Simulation summary

DFT-LDA run on (001) MgSnGe2O6 surface (C2/c), 5.4 Å film finished: computed minimum direct band gap = 3.465 eV
PBEsol+D3(BJ) run on SrSiAs2 (I-42d) finished: computed minimum direct band gap = 1.099 eV
HSE12 run on (100) Pb4SnSe5 surface (C2/m), 12.4 Å film finished: computed minimum direct band gap = 1.361 eV
HSE06+D3 run on β-CuI (P-3m1), free-standing 2D crystal, 3 layers finished: computed minimum direct band gap = 3.076 eV; vs experimental value: bulk CuI (F-43m): band gap = 3.0 eV
HISS+SOC run on (010) SrLaAuSTe2 surface (Cmcm), 21.6 Å film finished: computed minimum direct band gap = 1.413 eV
DFT-LDA run on YBiO4 (C2/c) finished: computed minimum direct band gap = 1.044 eV
HSEsol run on Cd4HgS3Se2 (Imm2), (010) surface, 10.5 Å film finished: computed minimum direct band gap = 1.893 eV
HSE06 hybrid DFT run on SrI2 (Pbca), (010) surface, 22.7 Å film finished: computed minimum direct band gap = 4.596 eV
DFT (PBEsol) run on (11-20) RbHgTlCl6 surface (P312), 10.2 Å film finished: computed minimum direct band gap = 2.163 eV
r2SCAN meta-GGA run on MgB2C2 (Pnnm) finished: computed minimum direct band gap = 2.074 eV
r2SCAN+rVV10 run on (110) CaMoO4 surface (I41/amd), 7.8 Å film finished: computed minimum direct band gap = 4.086 eV; vs experimental value: bulk CaMoO4 (I41/a): band gap = 4.76 eV (single crystal, optical absorption edge)
HSE06 hybrid DFT run on CaAuSb, (10-10)-oriented film, about 8 Å thick finished: computed minimum direct band gap = 0.643 eV
HSE06 hybrid DFT run on (100) Pb3Sn2SeTe4 surface (I4/mmm), 4.5 Å film finished: computed minimum direct band gap = 1.585 eV
DFT-LDA run on (101) Ag2HgBr4 surface (I-42m), 16.1 Å film finished: computed minimum direct band gap = 1.248 eV
SCAN+rVV10 run on PbSn2Te3 (Immm), (010) surface, 15.9 Å film finished: computed minimum direct band gap = 0.500 eV
HSE06 hybrid DFT run on (100) Cs2CuAuBr6 surface (I4/mmm), 7.5 Å film finished: computed minimum direct band gap = 2.024 eV
HISS run on (11-20) 1T-PdSe2 surface (P-3m1), 3.8 Å film (remark: doubtful) finished: computed minimum direct band gap = 0.687 eV
HSE06 hybrid DFT run on (11-20) GaBAs2 surface (P3m1), 11.0 Å film finished: computed minimum direct band gap = 1.505 eV
HSE06+D3 run on PtS2 (R-3m) finished: computed minimum direct band gap = 1.922 eV, direction-averaged hole mass m_h (harmonic mean) = 1.297 m_0
HSE06 hybrid DFT run on Cu2ZnSiSSe3 (Cm), (010) surface, 7.7 Å film finished: computed minimum direct band gap = 2.325 eV
HSE12s run on (010) Mg2BN2Br surface (C2/c), 9.9 Å film finished: computed minimum direct band gap = 3.516 eV
DFT-LDA run on (010) ordered Mg0.75Zn0.25O surface (Cm), 6.6 Å film finished: computed minimum direct band gap = 2.384 eV
HSEsol run on (110) ordered LiBr0.5I0.5 surface (I-42d), 8.6 Å film finished: computed minimum direct band gap = 5.543 eV
HISS run on ordered AuBr0.5I0.5 (P42cm), free-standing 2D crystal, 1 layer finished: computed minimum direct band gap = 3.312 eV, direction-averaged hole mass m_h (harmonic mean) = 0.387 m_0
rev-vdW-DF2 run on PbSn2Se2Te (P3m1), (11-20) surface, 6.5 Å film finished: computed minimum direct band gap = 0.846 eV
HSE06 hybrid DFT run on Mg2SiO4 (Fddd), (001) surface, 10.8 Å film finished: computed minimum direct band gap = 5.072 eV; vs experimental value: bulk Mg2SiO4 (forsterite, Pnma): band gap = 8.4 eV (single crystal)
HSE06+D3 run on Bi2SSe2 (R3m) finished: computed minimum direct band gap = 1.257 eV, direction-averaged hole mass m_h (harmonic mean) = 0.946 m_0
HSE12s+SOC run on (010) GaAlSSe2 surface (Cc), 17.2 Å film finished: computed minimum direct band gap = 3.009 eV
DFT (PBEsol) run on naquite (FeSi) (remark: doubtful: the gap is so narrow that the bands may be crossed or inverted) finished: computed minimum direct band gap = 0.153 eV; vs experimental value: smallest direct gap = 0.07 eV (cubic FeSi (B20), single crystal, 7 K, spectroscopic ellipsometry)
HSE06 hybrid DFT run on (010) YWN3 surface (C2/m), 5.3 Å film finished: computed minimum direct band gap = 1.464 eV
DFT (PBEsol) run on (11-20) LaPdP surface (P63/mmc), 8.5 Å film (remark: doubtful: the gap is so narrow that the bands may be crossed or inverted) finished: computed minimum direct band gap = 0.270 eV
HSEsol run on Bi4Sb2Se4Te5 (Cm), free-standing 2D crystal, 1 layer finished: computed minimum direct band gap = 1.393 eV